## tetragonal Cl3 Cu1 Li2 in I4/mmm
HSEsol results
computed band gap: 2.98 eV

## β-CuCNS in P6_3mc, -4.5% uniaxial deformation along [11-20]
HSE06 results
computed band gap: 3.35 eV
experiment: unstrained CuCNS (P63mc): band gap 3.6 eV

## tetragonal Al2 Co5 Fe1 in I4/mmm
r2SCAN results
computed band gap: 0.00 eV

## Au4Ag4Cd in I4/mmm
OFR2 results
computed band gap: 0.00 eV